Calculated properties

At the PET-OMAD-S (machine-learned potential) level, tetragonal ZnCuHf2Si4 (P-4m2) (remark: without LO-TO splitting) shows a maximum zone-center phonon frequency (no LO-TO splitting) of 366 cm⁻¹.
According to MEAM (force field), NiCu2 (I4/mmm) (+1.6% biaxial strain in the (001) plane) (remark: without LO-TO splitting) has a maximum zone-center phonon frequency (no LO-TO splitting) of 240 cm⁻¹.
At the PET-OMat-S (machine-learned potential) level, trigonal Cd3Ag2Au3Pd4 (P-3m1) (remark: without LO-TO splitting) shows a maximum zone-center phonon frequency (no LO-TO splitting) of 156 cm⁻¹.
According to PET-MAD-S 1.6 (machine-learned potential), tetragonal TiTaCN (P4/mmm) (remark: without LO-TO splitting) has a maximum zone-center phonon frequency (no LO-TO splitting) of 594 cm⁻¹.
According to DFT-PBEsol, tetragonal ZnMgO2 (P4/mmm) (remark: without LO-TO splitting) has a maximum zone-center phonon frequency (no LO-TO splitting) of 497 cm⁻¹.
According to PET-MAD-S 1.6 (machine-learned potential), orthorhombic Al4PAs3 (Amm2) (remark: without LO-TO splitting) has a maximum zone-center phonon frequency (no LO-TO splitting) of 395 cm⁻¹.
According to DFT-PBEsol, cubic AlZnC (F-43m) (remark: without LO-TO splitting) has a maximum zone-center phonon frequency (no LO-TO splitting) of 270 cm⁻¹.
According to r2SCAN+rVV10, ScInN2 (P4/mmm) (remark: without LO-TO splitting) has a maximum zone-center phonon frequency (no LO-TO splitting) of 529 cm⁻¹.
According to DFT-PBE, a 2D form of SnS2 (remark: without LO-TO splitting) has a maximum zone-center phonon frequency (no LO-TO splitting) of 346 cm⁻¹.
At the MACE-MPA-0 (machine-learned potential) level, W2NbAl9 (P-1) (remark: doubtful; without LO-TO splitting) shows a maximum zone-center phonon frequency (no LO-TO splitting) of 373 cm⁻¹.
According to rVV10, rhombohedral C (R-3m) (+1% [11-20] uniaxial strain, lateral dimensions fixed) (remark: without LO-TO splitting) has a maximum zone-center phonon frequency (no LO-TO splitting) of 1540 cm⁻¹. In experiments on unstrained C (diamond, Fd-3m), the highest zone-centre phonon is 1331 cm⁻¹ (Raman).
According to DFT-r2SCAN, a sheet of Sb2Se2Te (+1.5% biaxial strain in its plane) (remark: without LO-TO splitting) has a maximum zone-center phonon frequency (no LO-TO splitting) of 190 cm⁻¹.
At the DFT-PBE level, trigonal In2NP (P3m1) (remark: without LO-TO splitting) shows a maximum zone-center phonon frequency (no LO-TO splitting) of 468 cm⁻¹.
According to DFT-PBEsol, TiMo (Cmmm) (+3.6% shear strain between [100] and [010]) (remark: without LO-TO splitting) has a maximum zone-center phonon frequency (no LO-TO splitting) of 238 cm⁻¹.
According to DFT-PBEsol, B2 NaI (remark: doubtful; without LO-TO splitting) has a maximum zone-center phonon frequency (no LO-TO splitting) of 69 cm⁻¹. As measured, NaI (Fm-3m) has a highest zone-centre phonon of 115 cm⁻¹ (film, far-infrared transmission).
At the DFT-r2SCAN level, tetragonal Au2Hf (I4/mmm) (under an applied pressure of 8 GPa) (remark: without LO-TO splitting) shows a maximum zone-center phonon frequency (no LO-TO splitting) of 159 cm⁻¹.